HSE06+D3(BJ) gives lutetium sesquisulfide (Lu2S3) in Pnma (at the lattice parameters of Sb2S3) (remark: without LO-TO splitting) a highest optical phonon frequency at Γ of 312 1/cm. Experimentally, Lu2S3 (R-3c) has a highest zone-centre phonon of 312 cm⁻¹ (doped, highest Raman peak).

MACE-MPA-0 (machine-learned potential) gives TiCuB in Cmcm (-2.25% (001) biaxial strain) (remark: without LO-TO splitting) a highest optical phonon frequency at Γ of 708 1/cm.